Computed values

crystal	space group	case	measured	functional	remark	result
ScLaBiFeO6	R3	-	-	r2SCAN+rVV10	not the ground state	magnetic moment 0.50 μ_B/atom
ordered WReS2.5Se1.5	P3m1, no. 156	-	-	vdW-DF-cx	-	density of states N(E) averaged over approximately EF ± 0.4 eV 0.436 states/eV per atom; spin polarization near the Fermi level 6.05 %; largest single-site spin moment (m_max) 0.161 Bohr magnetons
ordered Cd0.5Zn0.5S	P-4m2, no. 115	-	-	TPSS	doubtful: it includes the strain energy of another functional's geometry	ΔE relative to Pm -10.89 meV per atom
ordered Hf0.5Zr0.5SSe	-	ultrathin sheet	-	WC	-	ionisation energy 5.74 eV
CePd2Ga2	P4/nmm, no. 129	under biaxial strain of -0.75% in the (110) plane	-	PBEsol	-	cell volume per atom 18.4 Å3/atom
TlInClBr	P4mm, no. 99	-	-	PBEsol	-	a-axis lattice constant 3.825 Å; unit-cell parameter c 7.639 Å; mass density 6.457 g/cm3; average nearest-neighbor distance 3.277 Å
HgSiNP	P3m1	+1.5% uniaxial strain along [11-20]	-	PBE	-	average Poisson strain -0.359 %
W2MoReS8	P3m1	-	-	LDA	-	density of states N(E) averaged over approximately EF ± 0.4 eV 0.317 states/eV per atom
KLaZr2O6	P4/mmm	-	-	r2SCAN	-	mass density 5.369 g/cm3; average nearest-neighbor distance 2.226 Å; a-axis lattice constant 4.116 Å; unit-cell parameter c 8.335 Å; ⟨dNN⟩ (Zr site, 6-fold coordination) 2.081 Å
SnWO5	Pm	-	-	PBEsol	-	cell volume per atom 13.6 Å3/atom
Mo2TiN3	P-6m2	-	-	PET-OMat-S (machine-learned potential)	-	bulk modulus K 314 GPa
CrTiHfN3	I4mm, no. 107	-	-	RPBE	-	density of states N(E) averaged over approximately EF ± 0.2 eV 0.372 states/eV per atom; spin polarization near the Fermi level -5.62 %; largest single-site spin moment (m_max) 2.381 Bohr magnetons
CaSrTi2O6	Pmm2	-0.5% biaxial strain in the (001) plane	-	r2SCAN	doubtful	harmonic average of the effective mass of holes over crystal directions 1.271 m0
Ta2TiAl9	Fmmm, no. 69	-	-	PBE	-	density of states N(E) averaged over approximately EF ± 0.4 eV 0.271 states/eV per atom
Hf2TaS3Se3	P3m1, no. 156	-	-	PBEsol	-	theoretical band gap Eg 0.00 eV
NbMnPb	P-62m, no. 189	-	-	vdW-DF-cx	-	magnetic moment 0.94 μ_B/atom
L12 AuCu3	Pm-3m, no. 221	-	volume 13.08 Å³/atom (diffraction)	WC	-	cell volume per atom 12.8 Å3/atom
Mg2TiGeO6	R3	+1% biaxial strain in the (0001) plane, other dimensions held	-	rigid-ion Morse (force field)	-	E_strained − E_unstrained 3.006 meV per atom; mean in-plane normal stress in the tension-positive convention 4.623 GPa
MgZn2O3	P2/m	-	-	SevenNet-0+D3(BJ) (machine-learned potential)	-	cell volume per atom 9.8 Å3/atom
Si3Ge2Sn	P3m1, no. 156	-2% [1-100] uniaxial strain	-	PBEsol	-	density of states N(E) averaged over approximately EF ± 0.2 eV 0.100 states/eV per atom
ordered Mg0.25Cd0.25Zn0.5O	P3m1, no. 156	-	-	PBE	-	E_form -1.60 eV/atom
FeTaO4	P2/c, no. 13	-	-	LDA	doubtful: it includes the strain energy of another functional's geometry	E_form -2.42 eV/atom
YSc2AlN4	Pm, no. 6	-	-	PBE	-	conduction-band effective mass 0.72 m0
Nd2BiO2	I4/mmm, no. 139	-	-	PBEsol	-	magnetic moment 1.23 μ_B/atom
ordered AlSe0.5S0.5	P-3m1, no. 164	in the unit cell of Ga2SeS	-	HSE06+D3(BJ)-ATM	-	theoretical smallest direct gap 3.050 eV
ZrCuAl4	Cmme	-	-	EAM (force field)	doubtful: it relaxed to a cell whose proportions differ from the given one's by over 8%	lowest zone-centre optic mode frequency (negative when imaginary) -81.57 cm⁻¹
Al2PBr	R3m	-	-	PBE+D3(BJ)	without LO-TO splitting	maximum zone-center phonon frequency (no LO-TO splitting) 482 cm⁻¹
ordered Ga0.25Al0.75Sb	Cc, no. 9	-	-	TPSS	-	harmonic average of the effective mass of holes over crystal directions 0.150 m0
SrAl2TiO6	P4/mmm, no. 123	-	-	PET-OMAD-S (machine-learned potential)	-	cell volume per atom 9.8 Å3/atom
Cu3PO4F3	R3, no. 146	-	-	MACE-MPA-0 (machine-learned potential)	-	lowest zone-centre optic mode frequency (negative when imaginary) 54.72 cm⁻¹
IrCo2	P3m1, no. 156	under biaxial strain of -1% in the (0001) plane	-	PBE	-	theoretical band gap Eg 0.00 eV
Rb2PtC2	P-3m1, no. 164	in the unit cell of Cs2PtC2	-	PBEsol	doubtful	harmonic average of the effective mass of holes over crystal directions 0.462 m0